We ran the RPA on the volume (on PBEsol's orbitals) on FrCsPdBr4 (Pmmm, #47) and found that its RPA equilibrium volume is 41.89 Å³ per atom. When CsRbI2 (P4/mmm) is calculated with the RPA on the volume (on PBEsol's orbitals), the RPA equilibrium volume is 44.22 Å³ per atom. When Li5PO (Pnma, #62) is calculated with the RPA on the volume (on PBEsol's orbitals), the RPA equilibrium volume is 11.55 Å³ per atom. When MgZrF6 (Fm-3m) is calculated with the RPA on the volume (on PBEsol's orbitals), the RPA equilibrium volume is 15.92 Å³ per atom. We ran the RPA on the volume (on PBEsol's orbitals) on BaAu2S2 (I4_1/amd, #141) and found that its RPA equilibrium volume is 26.47 Å³ per atom. Experimentally, it has a volume of 26.10 Å³/atom (293 K, diffraction). When Cs4HgSb2 (R-3m, #166) is calculated with the RPA on the volume (on PBEsol's orbitals), the RPA equilibrium volume is 53.09 Å³ per atom. We ran the RPA on the volume (on PBEsol's orbitals) on wurtzite magnesium selenide and found that its RPA equilibrium volume is 26.14 Å³ per atom. When Li2MgCdP2 (P-4m2, #115) is calculated with the RPA on the volume (on PBEsol's orbitals), the RPA equilibrium volume is 18.20 Å³ per atom. When antifluorite lithium selenide is calculated with the RPA on the volume (on PBEsol's orbitals), the RPA equilibrium volume is 17.69 Å³ per atom. Experimentally, Li2Se (Fm-3m) has a volume of 18.05 Å³/atom (diffraction). We ran the RPA on the volume (on PBEsol's orbitals) on Na2MgGeO4 (Pc, #7) and found that its RPA equilibrium volume is 13.41 Å³ per atom. We ran the RPA on the volume (on PBE's orbitals) on BaSrBiSbO6 (F-43m, #216) and found that its RPA equilibrium volume is 15.45 Å³ per atom. We ran the RPA on the volume (on PBEsol's orbitals) on LiMoO2 (F-43m, #216) and found that its RPA equilibrium volume is 9.11 Å³ per atom. We ran the RPA on the volume (on PBEsol's orbitals) on Rb2(OH)Br (P21/m) and found that its RPA equilibrium volume is 25.68 Å³ per atom. We ran the RPA on the volume (on PBEsol's orbitals) on NaNb(BO3)2 (R-3, #148) and found that its RPA equilibrium volume is 10.90 Å³ per atom. When NaBa2CuO4 (P4/mmm, #123) is calculated with the RPA on the volume (on PBEsol's orbitals), the RPA equilibrium volume is 16.04 Å³ per atom. We ran the RPA on the volume (on PBEsol's orbitals) on ZnBe2MoN4 (Pc, #7) and found that its RPA equilibrium volume is 9.89 Å³ per atom.